crystal, space group, system, functional, remark, static ε_r, experimental value
Na2Li2SnO4, C2/m, uniaxially strained by +3% along [100], r2SCAN, -, 7.4, -
stannic sulfide (SnS2), I-42d, -, r2SCAN, -, 8.5, SnS2 (P-3m1): static permittivity 17.8 (in the basal plane)
Be2Zn3Se5, R3m, -, r2SCAN, -, 8.7, -
spinel cadmium aluminum oxide, Fd-3m, [110]–[001] shear strain: +4.5%, PBEsol, -, 9.7, -
Sc2AsPSe8, P1, -, r2SCAN+D3(BJ), doubtful, 25.1, -
Ba2ScSbO6, Fm-3m, -, N12, -, 21.8, Ba2ScSbO6 (tetragonal): static permittivity 24.3 (at 1 MHz)
BaZrN2, P4/nmm, -, PBEsol, doubtful, 35.9, -
Ba2ZnO2Br2, C2/m, -, r2SCAN+D3(BJ)-ATM, -, 10.3, -
B2AsP, P-4m2, 3:3 superlattice, r2SCAN, doubtful, 9.1, -
CaZn3S4, Amm2, -, r2SCAN, -, 8.7, -
TiSiC2, P63mc, -, PBEsol, doubtful, 24.4, -
BeZnGe2N4, I-4, -, PBEsol, -, 10.1, -